WMoS2Te2 (P-6m2); rVV10; volume per atom: 22 Å^3/atom
NaBi<sub>2</sub> (Fd-3m); PBE; volume per atom: 35 Å^3/atom
RhFeCoSi (F-43m); LDA; volume per atom: 11 Å^3/atom
CoCu2Al6 (I4/mmm), at 3 GPa; PET-MAD-S 1.6 (machine-learned potential); volume per atom: 15 Å^3/atom
W<sub>3</sub>MoO<sub>12</sub> (P4); PBEsol; volume per atom: 14 Å^3/atom
rock salt ScN (Fm-3m); r2SCAN; volume per atom: 11 Å^3/atom [measured: volume 11.39 Å³/atom (diffraction)]
Si8C7Ge (Pm), +1.5% uniaxial strain along [010]; PET-OMAD-S (machine-learned potential); volume per atom: 12 Å^3/atom
Pd<sub>2</sub>GeIn (C222), under 10 GPa pressure; PBEsol; volume per atom: 16 Å^3/atom
Ga<sub>4</sub>Se<sub>3</sub>S (P3m1); PBE+D3(BJ); volume per atom: 24 Å^3/atom
Ba<sub>2</sub>SrTi<sub>3</sub>O<sub>9</sub> (Pm); r2SCAN; volume per atom: 13 Å^3/atom
L10 FePt; r2SCAN; volume per atom: 14 Å^3/atom [measured: volume 13.70 Å³/atom (diffraction)]
Te (Pm-3m); r2SCAN; volume per atom: 32 Å^3/atom [measured: Te (P3121): volume 34.00 Å³/atom (diffraction)]
GeSi3 (P3m1), -2% biaxial strain in the (10-10) plane; PET-OMat-S (machine-learned potential); volume per atom: 21 Å^3/atom
Ti (Im-3m); PBEsol; volume per atom: 16 Å^3/atom [measured: volume 17.68 Å³/atom (298 K, diffraction)]
half-Heusler YPtBi, -2% [111] uniaxial strain; optB88-vdW; volume per atom: 26 Å^3/atom
TiOHCl (Pmm2); r2SCAN (remark: doubtful); volume per atom: 13 Å^3/atom
HgZnTe<sub>2</sub> (R3m); r2SCAN; volume per atom: 32 Å^3/atom
InGaTe<sub>2</sub> (P6<sub>3</sub>mc); PET-OMAD-S+D3(BJ) (machine-learned potential); volume per atom: 30 Å^3/atom
W<sub>3</sub>Mo<sub>2</sub>N<sub>5</sub> (P-6m2), -0.8% [11-20] uniaxial strain; PET-MAD-S 1.6 (machine-learned potential); volume per atom: 10 Å^3/atom
SiGe (I-4m2); RPBE; volume per atom: 23 Å^3/atom
SnSi<sub>3</sub> (P3m1), -0.8% [11-20] uniaxial strain; LDA; volume per atom: 23 Å^3/atom
Cd<sub>2</sub>SeTe (P4/mmm); PBEsol; volume per atom: 25 Å^3/atom
rock-salt CdS (Fm-3m); r2SCAN; volume per atom: 20 Å^3/atom [measured: CdS (F-43m): volume 24.81 Å³/atom (diffraction)]
Heusler YAu2In (Fm-3m); r2SCAN; volume per atom: 21 Å^3/atom [measured: volume 20.58 Å³/atom (diffraction)]